DFT results

ordered Bi<sub>2</sub>S<sub>1.5</sub>Te<sub>1.5</sub> [Cm], neutral Bi-on-S antisite defect (BiS) (site 3 of 3), 30-atom cell | HSE06 | computed largest energy gap near the Fermi level: 0.210 eV; vs expt.: undoped Bi2S1.5Te1.5 (alloy, R-3m): band gap 0.2 eV (ARPES at 10-80 K)
CdMgZn<sub>2</sub>Se<sub>4</sub> (cadmium magnesium zinc selenide) [P-42m], neutral vacancy on the Mg sublattice (VMg), 32-atom cell | PBE (remark: doubtful: the moment doesn't fit the electron count, so bands are partly filled on this k-mesh) | computed largest energy gap near the Fermi level: 1.151 eV | computed ε(lowest unoccupied) − ε(highest occupied): 0.000 eV
2H-SiC [P63mc] | HSE06@PBE | computed largest energy gap near the Fermi level: 3.197 eV | computed ε(lowest unoccupied) − ε(highest occupied): 3.197 eV; vs expt.: band gap 3.3 eV (2H, indirect)
B1 zinc oxide, Mg-on-Zn substitution (MgZn), 1 in 16 | HSE06@PBE | computed largest energy gap near the Fermi level: 2.577 eV | computed ε(lowest unoccupied) − ε(highest occupied): 2.577 eV; vs expt.: undoped ZnO (hexagonal): band gap 3.3 eV (298 K, direct, approximate)
hexagonal lanthanum oxide [P-3m1] | HSE06+D4 | computed largest energy gap near the Fermi level: 5.348 eV | computed ε(lowest unoccupied) − ε(highest occupied): 5.348 eV; vs expt.: band gap 5.4 eV (single crystal, optical absorption edge)
Ga<sub>6</sub>P<sub>5</sub>As [Pm], Al-on-Ga substitution (AlGa) (site 3 of 6), 1 in 12 | HSE06@PBE (remark: doubtful) | computed largest energy gap near the Fermi level: 2.127 eV
pyrite-type zinc diselenide, neutral vacancy on the Se sublattice (VSe), 24-atom cell | mBJ | computed largest energy gap near the Fermi level: 1.617 eV | computed ε(lowest unoccupied) − ε(highest occupied): 1.617 eV
ordered WS<sub>0.75</sub>Se<sub>1.25</sub> [P3m1], As-on-S substitution (AsS) (site 3 of 3), 16.7% As | rev-vdW-DF2 | computed largest energy gap near the Fermi level: 0.264 eV | computed ε(lowest unoccupied) − ε(highest occupied): 0.000 eV
CdHgSe2 [P3m1], neutral Se vacancy (next to 1 Cd and 3 Hg), 36-atom cell | PBEsol | computed largest energy gap near the Fermi level: 0.494 eV | computed ε(lowest unoccupied) − ε(highest occupied): 0.494 eV
Ruddlesden–Popper Sr<sub>3</sub>Ti<sub>2</sub>O<sub>7</sub>, Ta-on-Ti substitution (TaTi), 1 in 4 | PBEsol (remark: doubtful) | computed largest energy gap near the Fermi level: 2.113 eV; vs expt.: undoped Sr3Ti2O7 (I4/mmm): band gap 3.44 eV (powder, 295 K, diffuse reflectance)
ordered SnS<sub>0.5</sub>Se<sub>0.5</sub> [Pmn2<sub>1</sub>] | r2SCAN | computed largest energy gap near the Fermi level: 0.972 eV | computed ε(lowest unoccupied) − ε(highest occupied): 0.972 eV
In4AlP5 [Cm], Pb substituting for In (site 2 of 4), 1 in 12 | PBE | computed largest energy gap near the Fermi level: 0.528 eV | computed ε(lowest unoccupied) − ε(highest occupied): 0.000 eV; vs expt.: Al0.2In0.8P (P63mc): band gap 1.8 eV (nanostructure, 300 K, broad cathodoluminescence peak assigned to the shell)
lithium orthotitanate (Li<sub>4</sub>TiO<sub>4</sub>) [Cmcm], Sb-on-Ti substitution (SbTi), 1 in 4 | PBE | computed largest energy gap near the Fermi level: 2.083 eV | computed ε(lowest unoccupied) − ε(highest occupied): 0.373 eV
InGa2AlAs4 [P-4m2], Cd substituting for In, 1 in 4 | PW91 | computed largest energy gap near the Fermi level: 0.438 eV | computed ε(lowest unoccupied) − ε(highest occupied): 0.000 eV
WMoS2Se2 [P3m1], neutral W-on-Se antisite (next to 3 Mo), 24-atom cell | HSE03 (remark: doubtful) | computed largest energy gap near the Fermi level: 0.338 eV; vs expt.: WMoS2Se2 (alloy, P63/mmc): optical gap 1.74 eV (nanostructure, UV-Vis absorbance)
BiSbTe<sub>3</sub>, neutral Sb-on-Te antisite defect (SbTe) (next to 4 Bi and 2 Sb) in a sheet, 20-atom cell | PBEsol (remark: doubtful) | computed largest energy gap near the Fermi level: 0.615 eV